DFT results

[DFT-HSE06] PtCu3 (Pm-3m), Hf substituting for Cu, 1 in 24: substitutional energy = -1.98 eV
[DFT-PBEsol] monostrontium ruthenate (No. 194) (remark: doubtful): cell volume per atom = 12.4 Å³ per atom [experiment: SrRuO3 (Pnma): volume = 12.08 Å³/atom (diffraction)]
[DFT-PBEsol] (110) zinc monoxide surface (No. 108), 13.5 Å film: ionization energy = 6.03 eV [experiment: ZnO (P63mc): ionisation energy = 7.82 eV (photothreshold)]
[revM06] InGaO3 II, point defect Re_Ga, 12.5% Re (remark: doubtful): total spin magnetic moment of the cell = 4 μB, highest spin moment of any atom = 3.569 μB
[DFT-PBEsol] Pt4Si (No. 129): cell volume per atom = 15.2 Å³ per atom
[DFT (LDA)] rubidium hexabromotitanate(IV) (No. 225): calculated largest gap near EF = 1.343 eV, calculated energy gap between occupied and unoccupied states = 1.343 eV
[DFT-r2SCAN] Ge11Si5 (No. 156): a-axis lattice constant = 3.947 Å, lattice constant c = 25.93 Å
[rMS-RPBEl] Ca6PdSb2 (No. 189), point defect Sn_Sb, 25% Sn: D(E) averaged from about 0.4 eV below to about 0.4 eV above EF = 0.626 states/eV per atom
[rev-vdW-DF2] (010) PbSn2Te3 surface (No. 71), 15.9 Å film: CBM depth below vacuum = 3.99 eV
[DFT-r2SCAN] Zr4CuC2N (No. 166), point defect C_N[0], 32-atom cell: D(E) averaged from about 0.4 eV below to about 0.4 eV above EF = 0.434 states/eV per atom
[DFT-HSE06] pyrite-type palladium dinitride, point defect F_N, 1 in 32 (remark: doubtful: it includes the strain energy of another functional's geometry): substitutional energy = -0.07 eV
[r²SCAN+D3(BJ)] HHgOF (No. 19), point defect Sb_Hg, 1 in 8 (remark: doubtful): substitutional energy = -1.26 eV